[r²SCAN] zinc-blende CdTe (space group F-43m), +1.5% shear strain between [001] and [110] (remark: without LO-TO splitting): top zone-centre optical mode = 137 1/cm; vs experiment: unstrained CdTe (F-43m): highest zone-centre phonon = 141 cm⁻¹ (Raman scattering)
[r²SCAN+D3(BJ)] t-elemental selenium, at 6 gigapascals (remark: without LO-TO splitting): top zone-centre optical mode = 214 1/cm; vs experiment: Se (trigonal, P3121) at ambient pressure: highest zone-centre phonon = 237 cm⁻¹ (A1 mode, Raman scattering)
[PET-OMat-S (machine-learned potential)] CrAg₃S₄ (space group P-43m, no. 215) (remark: without LO-TO splitting): top zone-centre optical mode = 375 1/cm
[GGA-PBEsol] L12-ordered CoPt₃, (001) plane strained biaxially by +3% (remark: without LO-TO splitting): top zone-centre optical mode = 199 1/cm
[GGA-PBEsol] Cu₃Pd (space group R-3m, no. 166) (remark: without LO-TO splitting): top zone-centre optical mode = 267 1/cm
[GGA-PBEsol] rhombohedral perovskite BiAlO₃, +2.4% (11-20) biaxial strain, out-of-plane dimension fixed (remark: without LO-TO splitting): top zone-centre optical mode = 685 1/cm
[PBEsol0] Pb₅CdSe₃Te₃ (space group P3m1, no. 156) (remark: without LO-TO splitting): top zone-centre optical mode = 149 1/cm
[PET-OMAD-S (machine-learned potential)] In₂Ga₂PAs₃ (space group R3m, no. 160), at 1 gigapascals (remark: without LO-TO splitting): top zone-centre optical mode = 322 1/cm
[GGA-PBEsol] Cu₂Ga₃ (space group P-3m1, no. 164), uniaxial strain ∥ [0001]: +2.25% (remark: without LO-TO splitting): top zone-centre optical mode = 212 1/cm
[r²SCAN] Cs₂AuAs (space group Cmcm, no. 63) (remark: without LO-TO splitting): top zone-centre optical mode = 200 1/cm
[HSE] WMoRh2 (space group P4/mmm) (remark: without LO-TO splitting): top zone-centre optical mode = 229 1/cm
[PET-OMAD-S (machine-learned potential)] MgSn2HgSe4 (space group P2/m) (remark: without LO-TO splitting): top zone-centre optical mode = 209 1/cm
[r²SCAN] CaCdSe₂ (space group R-3m, no. 166) (remark: without LO-TO splitting): top zone-centre optical mode = 209 1/cm
[GGA-PBEsol] Ba3La (space group Cmmm), on the lattice of Ba3Sr (remark: without LO-TO splitting): top zone-centre optical mode = 70 1/cm
[r²SCAN] Ag2CdI4 (space group I-42m), +2.4% biaxial strain in the (100) plane (remark: without LO-TO splitting): top zone-centre optical mode = 139 1/cm
[PET-OMat-S (machine-learned potential)] AgBi₃S₆ (space group P-1, no. 2), uniaxial strain ∥ [010]: -1.6% (remark: without LO-TO splitting): top zone-centre optical mode = 315 1/cm